Simulation summary

We ran DFT (PBE) on neutral V<sub>C</sub> (site 3 of 3) in moissanite-6H (SiC) (48-atom supercell) and found that its average outward breathing displacement of the defect's nearest neighbours is 0.009 Å and its largest displacement magnitude among host-lattice atoms is 0.070 Å.
When the (110) surface of CrB-type ZrSi (t<sub>film</sub> = 14.0 Å) is calculated with DFT (PBE), the near-Fermi-level density of states (DOS, window half-width ≈ 0.2 eV) is 0.633 states/eV per atom.
We ran DFT (PBEsol) on Se<sub>Sb</sub> (4-fold site) in trigonal B<sub>2</sub>AlAsSb<sub>2</sub> in P3m1 (1 out of 8) and found that its substitution energy E<sub>sub</sub> is 0.9 eV.
When a 2D slab of monoclinic ordered W<sub>0.5</sub>Mo<sub>0.5</sub>O<sub>3</sub> in Pm (2-layer-thick film) is calculated with HSE06@PBE (remark: doubtful), the ionization potential (IP) is 8.8 eV.
We ran revPBE+D3(BJ) on a 2D slab of γ-GaSe in R3m (4-layer-thick film) (remark: doubtful) and found that its EA is 3.9 eV. When GaSe (phase not stated) is measured, the electron affinity is 3.35 eV.
We ran PET-OMat-S (machine-learned potential) on the (100) surface of GaIn2PAs2 in I-4m2 (6.3 Å film) and found that its γ<sub>surf</sub> is 0.5 J m-2.
When cubic Cs<sub>2</sub>InBiBr<sub>6</sub> (cesium indium bismuth bromide) in Fm-3m is calculated with PBE+D3(BJ) (remark: doubtful: it includes the strain energy of another functional's geometry), the formation enthalpy is -1.4 eV per atom.
When the (11-20) surface of InGa2AlSb4 in P3m1 (8.8 Å film) is calculated with DFT-LDA, the calculated bandgap energy is 0.9 eV.
We ran PBE+D3 on the (001) surface of orthorhombic CdSbS<sub>2</sub>Cl in Pnma (t<sub>film</sub> = 19.2 Å) and found that its EA is 4.5 eV.
When Ga<sub>Si</sub> in orthorhombic NiSi in Pnma (-0.5% equibiaxial strain parallel to (001), Ga doping level 12.5%) is calculated with DFT (PBEsol), the a is 5.113 Å, the b lattice parameter is 3.299 Å, the c-axis lattice parameter is 5.635 Å, the mean dopant-site bond length (CN = 8) is 2.468 Å and the per-atom volume change ΔV/V<sub>0</sub> is 1.072 %.
We ran PBE+D3(BJ) on the (0001) surface of beta-Si<sub>3</sub>N<sub>4</sub> (t<sub>film</sub> = 7.3 Å) and found that its calculated smallest valence-to-conduction band gap at the same k-point is 2.019 eV. Experimentally, bulk Si3N4 (cubic spinel, Fd-3m) has a band gap of 4.8 eV (powder, soft X-ray absorption and emission spectroscopy).
When monoclinic ordered Mg<sub>2.5</sub>Zn<sub>2.5</sub>Au in Pm is calculated with PET-OMAD-S (machine-learned potential), the B<sub>0</sub> is 54 GPa.
When neutral S<sub>Mo</sub> in trigonal TaMoS<sub>4</sub> (tantalum molybdenum sulfide) in P-3m1 (36-atom supercell, referenced to the pure elements) is calculated with PET-MAD-S 1.6 (machine-learned potential) (remark: doubtful: it includes the strain energy of another functional's geometry), the defect formation energy is 6.2 eV.
When trigonal Sn<sub>7</sub>Si<sub>5</sub> (tin silicide) in P3m1 is calculated with DFT (PBEsol), the a is 4.248 Å and the c-axis lattice parameter is 21.47 Å.
When the (001) surface of monoclinic ordered Hf<sub>0.5</sub>Ti<sub>0.5</sub>O<sub>2</sub> in C2/m (t<sub>film</sub> = 19.5 Å) is calculated with optB88-vdW, the calculated bandgap energy is 3.0 eV. In experiments on Hf0.5Ti0.5O2 (orthorhombic, Pbcn), the optical gap is 3.42 eV (nanostructure, nanocrystalline sputtered film, allowed indirect transition, optical transmission).
When the (10-10) surface of hexagonal Hf<sub>3</sub>As<sub>2</sub>S<sub>3</sub> in P-62m (t<sub>film</sub> = 12.3 Å) is calculated with DFT (PBE), the WF is 4.4 eV.
We ran DFT (PBEsol) on the (110) surface of monoclinic CoNbO<sub>4</sub> (cobalt niobium oxide) in C2/m (t<sub>film</sub> = 10.8 Å) and found that its γ<sub>surf</sub> is 1.0 J m-2.
We ran DFT (PBEsol) on neutral S<sub>i</sub> in orthorhombic InS in Pnnm (32-site supercell, μ_In at the In-rich limit) and found that its defect formation energy is 2.1 eV.
We ran PBE+D3(BJ) on a sheet of MoSSe in Cm (4 layers) and found that its cleaving energy is 0.6 J m-2.
When monoclinic TiVSi<sub>4</sub> (titanium vanadium silicide) in P2<sub>1</sub>/m is calculated with SCAN (remark: doubtful: it includes the strain energy of another functional's geometry), the formation enthalpy is -0.4 eV per atom.
When a 2D slab of trigonal ordered GaTe<sub>0.5</sub>Se<sub>0.5</sub> in P-3m1 (3-layer-thick film) is calculated with PBE+D3(BJ), the cleaving energy is 0.3 J m-2.
When the (111) surface of Cu in Fm-3m (4.1 Å film) is calculated with DFT (PBEsol), the near-Fermi-level density of states (DOS, window half-width ≈ 0.2 eV) is 0.352 states/eV per atom.
When a neutral O vacancy in NbO in Pm-3m (24-atom cell, O-rich) is calculated with DFT (PBE) (remark: doubtful: it includes the strain energy of another functional's geometry), the defect formation energy is 5.6 eV.
We ran DFT (r2SCAN) on the (001) surface of B1 SrO (t<sub>film</sub> = 15.4 Å) and found that its calculated smallest valence-to-conduction band gap at the same k-point is 2.980 eV. In the lab, bulk SrO (NaCl structure, Fm-3m) shows a smallest direct gap of 5.79 eV (2 K, at X).